First-principles data

- Mg3Pt2Sn2 (R-3m): optPBE-vdW density of states within about 0.2 eV of the Fermi level 0.293 states/eV per atom
- BiAuTe (C2/c), cell parameters taken from AuSbTe: HISS theoretical band gap 0.63 eV
- Al5CuFeLa (Imm2): HSE06 lowest optical phonon at the zone centre (negative if imaginary) 102.3 cm⁻¹
- Al3Ni2 (I4/mmm), -2.4% [100] uniaxial strain: AM05 density of states within about 0.2 eV of the Fermi level 0.263 states/eV per atom
- Co2Cu5Ni5 (C2/m): r²SCAN mean distance from the Cu site to its 12 nearest neighbours 2.495 Å
- HgGaBr4 (P-1): GW (G0W0@PBE) theoretical smallest direct gap 4.258 eV
- CF4 (Cmc21): HSE06+D3 theoretical smallest direct gap 11.73 eV
- Ge2Sb2Se5 (P-3m1), +1% [1-100] uniaxial strain, lateral dimensions fixed: rev-vdW-DF2 mean distance to the nearest neighbour 2.777 Å, shortest distance from Ge to its first shell of neighbours 2.649 Å, longest distance from Ge to its first shell of neighbours 2.843 Å
- NbTa5C3 (P31m): SCAN+rVV10 density of states within about 0.2 eV of the Fermi level 0.238 states/eV per atom
- In2Zr3S6 (C2/m), -1.5% biaxial strain parallel to (010): PET-OMAD-S (machine-learned potential) volume 22.1 Å³/atom
- ordered MgP0.5As1.5 (Cmc21): HSE06 formation energy -0.32 eV/atom
- Pd6CoIn2 (C2/m): GGA-PBEsol density of states within about 0.2 eV of the Fermi level 0.973 states/eV per atom, spin polarisation near the Fermi level -60.01 %, largest spin moment on one atom 1.858 μB
- Pd3CoTi8 (P4/mmm): v2-sregTM density of states within about 0.4 eV of the Fermi level 0.746 states/eV per atom, spin polarisation near the Fermi level 2.23 %, largest spin moment on one atom 0.928 μB
- monoclinic wolframite-type copper tungstate: PBEsol+SOC (remark: not the ground state) density of states within about 0.4 eV of the Fermi level 0.290 states/eV per atom, largest spin moment on one atom 0.587 μB, largest orbital moment on one atom, in size 0.049 μB; vs experimental value: CuWO4 (P-1): ordered moment 0.67 μB (for Cu)
- Sc6AsN5 (P31m), +1% biaxial strain in the (0001) plane, other dimensions held: HSE06 mean distance to the nearest neighbour 2.142 Å, shortest distance from As to its first shell of neighbours 2.584 Å, longest distance from As to its first shell of neighbours 2.757 Å
- Pd3PtCu4 (P4/mmm), P4/mmm order with 50% unlike pairs: r²SCAN theoretical band gap 0.00 eV
- BaSb (C2/m): PET-MAD-S 1.6 (machine-learned potential) energy relative to the P-62m structure 34.77 meV/atom
- Nb3Au2 (I4/mmm), -1.5% uniaxial strain along [001]: r²SCAN density of states within about 0.2 eV of the Fermi level 0.632 states/eV per atom, energy relative to the unstrained cell 2.698 meV/atom, uniaxial stress, positive in tension -3.132 GPa
- AgReF6 (R-3): OFR2 density of states within about 0.2 eV of the Fermi level 0.804 states/eV per atom, spin polarisation near the Fermi level 100 %, largest spin moment on one atom 1.699 μB
- Lu2YAs3 (I4/mmm): MS-B86bl (remark: doubtful: it includes the strain energy of another functional's geometry) formation energy -1.52 eV/atom
- Mg2CaAsSb (P3m1): r2SCANh theoretical smallest direct gap 2.024 eV
- C12H4I4O2S4 (P-1): rVV10 lowest optical phonon at the zone centre (negative if imaginary) 36.73 cm⁻¹
- Al2CuRh (P4/mmm): GGA-PBEsol lowest optical phonon at the zone centre (negative if imaginary) 134.7 cm⁻¹
- La4AgZn2Al (C2): HSE06 density of states within about 0.4 eV of the Fermi level 0.733 states/eV per atom